First-principles data

S3 Se3 Sn2 Ti1 in P3m1, biaxially strained by -1.6% in the (0001) plane; rev-vdW-DF2; N(E) within ~0.2 eV of E$_{F}$: 0.097 states/eV per atom; total energy per atom referenced to zero strain: 5.497 meV/atom; average of the two in-plane principal stresses (tension taken as positive): -2.315 GPa
Ge2 Si3 in C2/m; PBE (remark: without LO-TO splitting); top zone-centre optical mode: 485 cm^-1
Mg1 Ru2 Sc1 Y4 in R$\bar{3}$m; PBE; heat of formation: -0.09 eV per atom
bismuth niobate in Pnna; PBE; heat of formation: -2.11 eV per atom
N3 Nb1 Ti2 in Immm; LAK; N(E) within ~0.2 eV of E$_{F}$: 0.403 states/eV per atom
In2SeS in P-6m2, -2% biaxial strain in the (0001) plane; PBE0@PBE; calculated energy gap: 2.34 eV
Mo1 S1 Te1, 2D form; PBE; heat of formation: -0.51 eV per atom
B20 RuGe, biaxially strained by -2% in the (111) plane; SevenNet-0 (machine-learned potential); average volume per atom: 14.4 A^3/atom
ZrTiO4 in Cmmm; HSE03; calculated lowest direct band-gap energy E$_{dir}$: 3.543 eV [expt.: ZrTiO4 (alloy, Pbcn): band gap 3.65 eV (diffuse reflectance at room temperature)]
Br1 Fe2 P1 in R$\bar{3}$m; LDA; avg. Fermi velocity v$_{F}$: 1.491 10⁵ m/s; highest spin moment of any atom: 0.966 Bohr magnetons
RbO3Br in R3m, on the lattice of CsO3Br; PBEsol; average electron effective mass: 0.88 m_e
cubic double perovskite Sr$_{2}$GaSbO$_{6}$; PBE; average volume per atom: 13.0 A^3/atom